Crystal & Symmetry & System & Functional & Remark & Highest optical phonon frequency at Γ [cm⁻¹] & lab value \\
\hline
Cu2 O3 Sr1 & No. 65 & - & CHGNet 0.3.0 (machine-learned potential) & without LO-TO splitting & 500 & - \\
Cs2SeF2Cl4 & I4/mmm & - & WC & without LO-TO splitting & 450 & - \\
Bi2 Mg4 Rb1 Sb1 & No. 123 & at the lattice parameters of CsMg$_{4}$SbBi$_{2}$ & r2SCAN & without LO-TO splitting & 264 & - \\
Ge1 La1 N1 Pd1 & No. 129 & - & PBEsol & without LO-TO splitting & 635 & - \\
Mn4 Ta1 Zr1 & No. 216 & - & HSE06 & doubtful; without LO-TO splitting & 358 & - \\
Cd1 Ge1 O6 Te1 & No. 149 & - & r2SCAN & without LO-TO splitting & 716 & - \\
K1 La1 Rb1 Te4 Y1 & No. 10 & - & PET-OMat-S (machine-learned potential) & without LO-TO splitting & 157 & - \\
S5 Se1 Zr3 & No. 146 & under biaxial strain of -0.5% in the (0001) plane & r2SCAN+D3(BJ) & without LO-TO splitting & 328 & - \\
Li5AgCu4 & Cmmm & -0.75% uniaxial strain along [100] & MACE-MPA-0 (machine-learned potential) & without LO-TO splitting & 408 & - \\
Ba2 Cs1 O5 Ta1 & No. 71 & - & r2SCAN & without LO-TO splitting & 678 & - \\
Cd1 Te1 & - & +4.5% [110] uniaxial strain & PBEsol & without LO-TO splitting & 141 & unstrained Cd1 Te1 (F-43m): highest zone-centre phonon 141 cm⁻¹ (Raman scattering) \\
Ag1 Cd1 La1 Sb2 & No. 156 & under 4 GPa & HSE06 & without LO-TO splitting & 157 & - \\
B1 InSe & - & - & PBEsol & without LO-TO splitting & 101 & InSe (γ (3R), R3m): highest zone-centre phonon 225 cm⁻¹ (single crystal, A1 nonpolar mode, Raman scattering) \\
Pt1 Rh1 & No. 129 & - & PET-OMAD-S (machine-learned potential) & without LO-TO splitting & 240 & - \\
thortveitite-type Sc$_{2}$Ge$_{2}$O$_{7}$ & - & under biaxial strain of -3% in the (100) plane & r2SCAN & without LO-TO splitting & 1036 & - \\
At2 Cd1 & No. 166 & under 1.5 GPa & optB88-vdW & without LO-TO splitting & 124 & - \\
Ge1 Si3 Sn6 & No. 160 & - & r2SCAN & without LO-TO splitting & 379 & - \\
2H-WSe$_{2}$ & No. 194 & under +2.25% shear between [1-100] and [11-20] & SevenNet-l3i5+D3(BJ) (machine-learned potential) & without LO-TO splitting & 311 & unstrained WSe2 (P63/mmc): highest zone-centre phonon 310 cm⁻¹ (resonant Raman scattering) \\
In1 K1 O2 & No. 194 & - & HSE06 & without LO-TO splitting & 522 & - \\
Ba2 Bi1 Cd6 Sb1 & No. 38 & - & r2SCAN & without LO-TO splitting & 153 & - \\
In5 P1 Sb4 & No. 160 & - & r2SCAN & without LO-TO splitting & 297 & - \\
CsScS2O8 & P-3m1 & on the lattice of RbScS2O8 & LDA & without LO-TO splitting & 1308 & - \\
In3 La1 Pt1 & No. 107 & under biaxial strain of -2% in the (001) plane & HSE06 & without LO-TO splitting & 190 & - \\
Mg1 O1 Sc3 & No. 221 & under +1.5% shear between [110] and [001] & r2SCAN & without LO-TO splitting & 412 & - \\